With r2SCAN+D3(BJ), we obtain for lithium orthogermanate in Cmcm a me* of 0.57 m₀.
Calculations on Pt3Au in Pm-3m with WC (remark: without LO-TO splitting) yield an ω_max(Γ) of 198 cm⁻¹.
With DFT-PBE, we obtain for aluminum nitride (-2.4% biaxial strain parallel to (10-10)) a reciprocal of the direction-averaged inverse hole effective mass of 0.666 m₀, a ΔE vs. the undeformed cell of 15.51 meV/atom and an average in-plane stress (tensile positive) of -9.809 GPa.
Calculations on Ba2ZrRuO6 in Fm-3m with SevenNet-0 (machine-learned potential) yield a K0 of 157 GPa.
Calculations on tetragonal tungsten disilicide in I4/mmm (-2.4% biaxial strain parallel to (001)) with PET-MAD-S 1.6 (machine-learned potential) (remark: without LO-TO splitting) yield an ω_max(Γ) of 460 cm⁻¹. When WSi2 (I4/mmm) is measured, the highest zone-centre phonon is 450 cm⁻¹ (film, Raman scattering).
Calculations on hexagonal InGaO3 (under uniaxial strain of +1% in the [0001] direction) with DFT-PBE yield a ΔE vs. the undeformed cell of 0.716 meV/atom and a uniaxial normal stress (compression negative) of 2.013 GPa.
With DFT-PBE, we obtain for a 2D sheet of bismuth phosphide (remark: doubtful) an E_vac − EF of 3.66 eV.
With DFT-PBEsol, we obtain for RuSe2 in Pa-3 (remark: without LO-TO splitting) an ω_max(Γ) of 284 cm⁻¹.